formula & space group & case & method & volume [Å³ per atom] & experiment \\
\hline
trigonal lithium nickel zirconium nitride (LiNiZrN$_2$) & P3m1 & without spin polarization & r²SCAN & 10.6 & - \\
SrAlF5 & I4/m & - & r²SCAN & 12.7 & SrAlF5 (P21/c): volume 12.76 Å³/atom (295 K, diffraction) \\